| Compound | Space group | System | Theory | Remark | Result | expt. |
|---|---|---|---|---|---|---|
| TiMoS2Te2 | P-6m2 | - | r²SCAN+D3(BJ) | - | D(E) averaged from about 0.4 eV below to about 0.4 eV above EF 0.591 states/eV per atom; spin polarization around the Fermi energy 10.32 %; largest local magnetic moment (spin contribution) 0.130 μ_B | - |
| Cu2HgGeS2Te2 | #42 | (110) face, slab thickness = 8.7 Å | HSE06 | doubtful: the cells may differ in a second way, such as a distortion that only some of them made, so their differences needn't come from the stated change | IP 5.07 eV | - |
| HfNi4P2 | #136 | - | r²SCAN+rVV10 | - | D(E) averaged from about 0.4 eV below to about 0.4 eV above EF 0.643 states/eV per atom | - |
| TaNbN | #164 | (10-10) face, slab thickness = 10.7 Å | PBEsol | - | electron work function 3.82 eV | - |
| IrBiS | #29 | (100) face, slab thickness = 6.1 Å | PBEsol | doubtful: the gap is so narrow that the bands may be crossed or inverted | calculated E_gap 0.06 eV | - |
| Rb2VSe5 | C2 | (001) surface, 4.9 Å film | HSE06 | not the ground state | CBM depth below vacuum 2.42 eV | - |
| Pt4Ni5 | I4/mmm | - | EAM (force field) | - | Hill shear modulus 56.55 GPa; Hill Young's modulus EH 155.4 GPa; C11 301.3 GPa; C12 127.5 GPa; C13 181.8 GPa; C33 261.1 GPa | - |
| ordered Sn0.8Ge0.2Te | #12 | - | r2SCAN | - | lattice parameter a 7.699 angstrom; unit-cell edge length b 4.445 angstrom; cell parameter along the c axis 18.37 angstrom | - |
| RuCo4Si5 | #123 | (101) face, slab thickness = 11.1 Å | HSE06 | - | D(E) averaged from about 0.2 eV below to about 0.2 eV above EF 0.230 states/eV per atom; spin polarization around the Fermi energy -3.58 %; largest local magnetic moment (spin contribution) 1.243 μ_B | - |
| IrAl2O6 | P42/mnm | Hg substituting for Al, 1 in 8 | r²SCAN+SOC | - | D(E) averaged from about 0.4 eV below to about 0.4 eV above EF 0.360 states/eV per atom | - |
| phi-AgIn2 | - | bismuth on the silver site (BiAg), 1/8 substitution | BEEF-vdW | - | ΔE_sub 0.57 eV | - |
| La4Ag3Sn | #139 | (100) face, slab thickness = 13.5 Å | r²SCAN+SOC | - | D(E) averaged from about 0.2 eV below to about 0.2 eV above EF 1.012 states/eV per atom | - |
| K2Cd2STe2 | C2/m | Se substituting for S, 1 in 4 | r²SCAN+D3(BJ)-ATM | - | ΔE_sub 0.29 eV | - |
| KAcSeTe | #160 | iodine on the selenium site (ISe), 1/7 substitution | SOGGA11 | doubtful | M_tot per cell 0.001 μ_B; largest local magnetic moment (spin contribution) 0.000 μ_B | - |
| rhombohedral BiI3 | #148 | - | HSE06+D3(BJ) | - | bulk modulus B 15 GPa | bulk modulus = 14 GPa (trigonal layered R-3, synchrotron XRD in diamond anvil cell) |
| HgTcF6 | #12 | - | r²SCAN+D3(BJ) | - | average volume per atom 14.4 Å³ per atom | - |
| Al2BP2As | #156 | antimony on the arsenic site (SbAs) (next to 4 Al), 1/8 substitution | HSE06 | - | ΔE_sub 1.69 eV | - |
| PdPt2Pb7 | Fmm2 | - | r2SCAN | - | mean interatomic distance between palladium and its 9 nearest neighbouring atoms 2.983 angstrom | - |
| huntite-type YAl3B4O12 | - | germanium on the boron site (GeB) (site 1 of 2), 1/8 substitution | MVS | - | M_tot per cell 1.001 μ_B | - |
| Mg2Au2Ag3 | C2/m | - | r2SCAN | - | lattice parameter a 8.989 angstrom; unit-cell edge length b 4.157 angstrom; cell parameter along the c axis 6.634 angstrom; ρ_calc 10.44 g/cm³; average nearest-neighbor distance 2.802 angstrom; ∠(a, c) of the conventional cell 100.5 degrees | - |
| LiAgPb2Te2F2 | P-4m2 | - | HSE06 | - | average volume per atom 22.4 Å³ per atom | - |
| CdMg2S2Se | #8 | - | AK13 | - | CBM effective mass 0.38 m0 | - |
| Rb2RuI6 | #225 | (111) face, slab thickness = 6.4 Å | r2SCAN | - | average nearest-neighbor distance 2.950 angstrom; height difference between the highest and lowest nuclei in the film 3.159 angstrom; minimum atomic pair distance r_min 2.718 angstrom | - |
| Sn3PtS3Se5 | #156 | - | r²SCAN+rVV10 | - | lattice parameter a 3.733 angstrom; cell parameter along the c axis 23.68 angstrom | - |